First-principles data

At the DFT (PBE) level, Sb₂S₂Te in I4/mmm, #139 shows a formation energy of 0.01 eV per atom.
At the PET-OMat-S+D3(BJ) (machine-learned potential) level, ZrSiC₂ in P6₃mc, #186 shows a volume of 13.3 Å³ per atom.
At the DFT (PBEsol) level, YTaO4 in P-4m2 (remark: doubtful) shows a volume of 11.2 Å³ per atom. In experiments on YTaO4 (P2/c), the volume is 12.22 Å³/atom (diffraction).
According to DFT (PBEsol), ScInGa₂O₆ in R3, #146 (+0.75% biaxial strain parallel to (0001)) (remark: doubtful) has a hole mass (harmonic mean over directions) of 2.790 m_e.
At the PET-OMAD-S (machine-learned potential) level, ordered Ge₀.₂Si₀.₈C in P3m1, #156 shows a shear modulus (Hill average) of 167.9 GPa, a Young's modulus (Hill average) of 396.0 GPa, an elastic constant C11 of 454.7 GPa, an elastic constant C12 of 104.2 GPa, an elastic constant C13 of 57.20 GPa and an elastic constant C33 of 506.7 GPa.
According to DFT (PBEsol), ordered ZnS₀.₈₇₅Se₀.₁₂₅ in P3m1, #156 (at a pressure of 20 GPa) (remark: doubtful) has an electron effective mass of 0.20 electron masses.
According to DFT (PBE), MgZn3O4 in Cm (+1% uniaxial strain along [001], other dimensions held) has an electron effective mass of 0.21 electron masses.
According to r2SCAN+rVV10, Sn3Pb3C4Ge2 in P3m1 has a formation energy of 0.94 eV per atom.
At the optB86b-vdW level, ZrTaC₂ in R3̄m, #166 shows a volume of 11.9 Å³ per atom.
According to DFT (PBE), ZrMo₂O₈ in C2/c, #15 (uniaxial strain ∥ [100]: +1%) has an energy relative to the unstrained cell of 0.338 meV/atom and a uniaxial stress, positive in tension of 0.818 GPa.
At the MACE-MPA-0 (machine-learned potential) level, HfCrO₅ in Pm, #6 (remark: doubtful: it relaxed to a cell whose proportions differ from the given one's by over 8%) shows a lowest optical phonon at the zone centre (negative if imaginary) of -322.8 cm⁻¹.
According to DFT (PBE), La₁₂Ni₆Cd in Im3̄, #204 has a lattice constant a of 10.22 Å.